In the lab, In5CuSe8 (P-42m) shows a band gap of 1.32 eV (film). HISS predicts that In5CuSe8 (#111) has a calculated bandgap energy Eg from HISS of 1.47 eV and a calculated HISS minimum direct gap minus fundamental gap of 0.00 eV. strained cells' stresses (r²SCAN+rVV10) gives AlSiTe (R-3m) a longitudinal elastic constant supplied to AMSET of 64 GPa. PBEsol gives Rh4La3Ge4 (#71) a pressure derivative of the highest zone-centre vibrational frequency of 4.21 cm⁻¹ per GPa, a Grüneisen parameter γ of the highest Γ-point mode of 1.96, a pressure derivative of the highest Raman-active phonon frequency of 4.21 cm⁻¹ per GPa, a minimum Grüneisen parameter of zone-center modes above 50 cm⁻¹ of 1.09, a bulk modulus B under hydrostatic conditions of 121 GPa and a highest Γ-point phonon frequency without LO–TO splitting of 259 1/cm. r2SCAN gives Ti3SrBa2O9 (#35) a cell volume per atom of 13 Å3/atom. HSE06, of the electrons alone, at long wavelengths gives Sr3Ga2O6 (R-3) an optical anisotropy Δn of 0.014 and a n of 1.751. r²SCAN+rVV10 gives Tm2Te3 (Fddd) a cell volume per atom of 33 Å3/atom. PBEsol gives HfZrTi2Sb2 (I4mm) a ΔHf of -0.6 eV per atom. AMSET without the carriers' screening of phonons (r²SCAN's bands fitted to HSE06's, with spin-orbit coupling) gives ZrGe2O6 (#162) a ratio of POP to total scattering rate for holes in the pristine crystal at T = 900 K of 95 %, an AMSET peak σS² along the most favorable axis divided by σS² along the least favorable axis at equal p-type doping and 900 K of 2.5, a maximum p-type power factor along the best axis at 900 K from AMSET of 7.1 μW/(cm K²), a hole conductivity σp from AMSET (10¹⁹ holes/cm³, 900 K) of 1 S/cm and an AMSET-calculated mobility at 900 K for a hole concentration of 10¹⁹ cm⁻³ of 1 cm²/(V s). r2SCAN predicts that Ti3GeN (#63) has a theoretical density of 5.72 g/cm^3, an E_compound − E_competing phases of -36 meV per atom, an energy of cohesion of 5.81 eV per atom and a total density of states (TDOS) at EF of 0.47 per eV per atom. r2SCAN predicts that the (10-3) surface of Ti6BN3 (P21/m) has an electron work function of 3.9 eV. Boltzmann equation in r²SCAN+U gives TiNiLa2O6 (#14) an off-diagonal share of the phonon thermal conductivity at room temperature in an r2SCAN+U BTE calculation of 11.00 % and an average phonon linewidth-to-frequency ratio at room temperature from the Boltzmann transport equation with r2SCAN+U of 2.90 %. r²SCAN+D4 predicts that Sb2Se (#164) has a modulus of rigidity (G) of 21 GPa and an elastic modulus of 52 GPa. r2SCAN gives CoK6S4 (#186) a theoretical density of 2.23 g/cm^3, an E_compound − E_competing phases of -5 meV per atom and an energy of cohesion of 3.14 eV per atom. r2SCAN predicts that Ni2La3B2N3 (#139) has a modulus of rigidity (G) of 72 GPa and an elastic modulus of 187 GPa. r2SCAN predicts that InCuTeS (#24) has a calculated Kane parameter Ep for the transition across the lowest direct bandgap of 3.31 eV. r²SCAN's bands fitted to HSE06's (with spin-orbit coupling) predicts that In2TeS2 (#109) has a HSE06 band gap of the underlying bands, including spin–orbit coupling of 2.38 eV. r2SCAN gives CuGeAsS (R3m) a theoretical density of 5.04 g/cm^3, an E_compound − E_competing phases of -18 meV per atom, an energy of cohesion of 3.66 eV per atom and a total density of states (TDOS) at EF of 0.03 per eV per atom. r2SCAN predicts that GaCu3Pt4 (#47) has a ΔHf of -0.3 eV per atom. Experiment gives Ti2O3 (R-3c) a volume of 10.53 Å³/atom (diffraction). r²SCANh predicts that Th2S3-type Ti2O3 (#62) has a cell volume per atom of 9 Å3/atom. harmonic phonons (r²SCAN+U, with PBEsol+U's Born charges) predicts that V5O6(BO3) (Cmc21) has a lowest q = 0 optical phonon wavenumber at the r2SCAN+U level (negative for an unstable mode) of 68 1/cm, an average vibrational frequency from r2SCAN with a Hubbard U correction of 433 1/cm, a r2SCAN+U ZPE of 80.6 meV per atom, a maximum phonon frequency ω_max calculated with r²SCAN+U of 1373 1/cm, a 1D u_rms(O) at 0 K (r2SCAN+U) of 0.0581 Å and an average O force constant from r2SCAN with a Hubbard U correction of 259 N/m. r2SCAN predicts that Zn2AuZr (#63) has a bulk modulus B0 of 126 GPa. r2SCAN gives Fe4NbZr (#216) a largest site-resolved magnetic moment of 2.50 μB, a spontaneous magnetization of 1.03 T, a magnitude of the spin polarisation P at the Fermi energy of 24 % and an energy advantage of parallel spin alignment over the best alternative arrangement of 68 meV per magnetic atom. r2SCAN gives Mg2Cu (Fddd) a λ × mean-squared phonon energy from r2SCAN (SOC correction included, if any) of 98 meV² and an ω_log of 18.3 meV. In the lab, PbSe (Fm-3m) shows a density of 8.1 g/cm³ (300 K) and a cohesive energy of 523 kJ/mol (heats of formation). r²SCAN+rVV10 predicts that PbSe (Pm-3m) has a theoretical density of 9.09 g/cm^3, an E_compound − E_competing phases of 238 meV per atom, an energy of cohesion of 3.33 eV per atom and a total density of states (TDOS) at EF of 0.31 per eV per atom. DD-RSH-CAM with spin-orbit coupling predicts that MgZrO3 (R3c) has a calculated difference between the lowest direct and fundamental band gaps (E_dir − Eg) in DD-RSH-CAM of 0.00 eV. r2SCAN gives LaBa5O6 (#12) a cell volume per atom of 20 Å3/atom. a model fitted to full electron-phonon transport (PBEsol, on bands fitted to HSE06's) gives BeZnO2 (#33) (carriers: electrons) an n-type PF_max (averaged over directions, model fitted to full electron-phonon matrix elements) of 5.1 μW/(cm K²). r2SCAN gives the (011) surface of Hf3PdC (Cmcm) an electron work function of 3.8 eV. Boltzmann equation in r²SCAN+U gives CoSnB2O6 (#148) (remark: without scattering by spins) a κ_lat anisotropy ratio (max/min) at room temperature from BTE calculations using r2SCAN with a Hubbard U correction of 1.31, a lowest directional κL at room temperature (r2SCAN+U, phonon BTE) of 12.53 W/(m K) and an isotropically averaged lattice contribution to the thermal conductivity at room temperature (DFT+U, r2SCAN functional) of 15.1 W/(m K). r²SCAN+U with independent particles and r²SCAN+U's gap, at long wavelengths predicts that MoMn3O6 (#148) has an IPA birefringence Δn(0) in the static limit of 0.052 and a n(0) (IPA) of 2.82. r2SCAN gives Hg3Ca5 (#140) a total magnetic moment per atom of 0.0 Bohr magnetons per atom. r2SCAN predicts that the (010) surface of LuCd4O(BO3)3 (Cm) has a surface energy γ of 1.2 J m⁻².